Computed values

Task: estimate the PBEsol result for a monoclinic Ga$_2$AsP(010) slab (Cm) (11.7 Å thick film).
Answer: valence band maximum below the vacuum level 5.19 eV

Task: estimate the PBEsol result for an orthorhombic AlGaN$_2$(010) slab (Pmc2$_1$) (5.5 Å thick film).
Answer: valence band maximum below the vacuum level 5.78 eV

Task: estimate the PBE result for a tetragonal zirconium oxide(100) slab (3.6 Å thick film).
Answer: valence band maximum below the vacuum level 6.26 eV

Q: What does HSE06@PBE give for an orthorhombic ZnMgO$_2$(010) slab (Pmmn) (8.5 Å thick film)?
A: The valence band maximum below the vacuum level is 6.56 eV.

Q: What does PBE0@PBE give for the (110) surface of MgCdSe2 (I-42d) (8.5 Å film)?
A: The valence band maximum below the vacuum level is 7.04 eV.

Q: What does PBE+U give for a rutile titania(001) slab (P4$_2$/mnm) (5.9 Å thick film)?
A: The valence band maximum below the vacuum level is 6.77 eV.
Experiment gives the (001) surface of TiO2 (P42/mnm) an ionisation energy of 7.36 eV (single crystal, (001) face, photoelectron spectroscopy).

Task: estimate the TPSS result for an orthorhombic SnZrS$_4$(110) slab (Imma) (10.2 Å thick film).
Answer: valence band maximum below the vacuum level 6.19 eV

Q: What does HSE06@PBE give for a sheet of Sb2SeTe2 (R3m) (1 layer) (remark: doubtful)?
A: The valence band maximum below the vacuum level is 5.51 eV.

Q: What does LAK give for a zinc-blende aluminium nitride(110) slab (6.2 Å thick film)?
A: The valence band maximum below the vacuum level is 5.94 eV.
As measured, AlN (P63mc) has an ionisation energy of 9.5 eV (air-exposed epitaxial film, unchanged after sputter and anneal, synchrotron ARUPS).

Q: What does PBEsol give for an orthorhombic silicon dioxide(110) slab (C222$_1$) (12.9 Å thick film)?
A: The valence band maximum below the vacuum level is 6.83 eV.
Experimentally, SiO2 (amorphous) has an ionisation energy of 9.4 eV.

Task: estimate the LDA result for a sheet of WSSe (P-3m1) (4 layers).
Answer: valence band maximum below the vacuum level 4.67 eV

Task: estimate the PBEsol result for a Sr2PbO4-type cadmium orthostannate(010) slab (14.9 Å thick film).
Answer: valence band maximum below the vacuum level 5.94 eV

Q: What does PBE+D3 give for a sheet of In3Ga3S2Se4 (remark: doubtful)?
A: The valence band maximum below the vacuum level is 6.07 eV.

Q: What does PBE give for a rhombohedral HfSrCO(11-20) slab (R3m) (5.2 Å thick film)?
A: The valence band maximum below the vacuum level is 2.87 eV.

Task: estimate the r2SCAN result for a free-standing 2D crystal of rhombohedral antimony tritelluride (R-3m) (1-layer).
Answer: valence band maximum below the vacuum level 4.99 eV

Q: What does HSEsol give for a 2D sheet of GeBiSbTe4 (remark: doubtful)?
A: The valence band maximum below the vacuum level is 4.76 eV.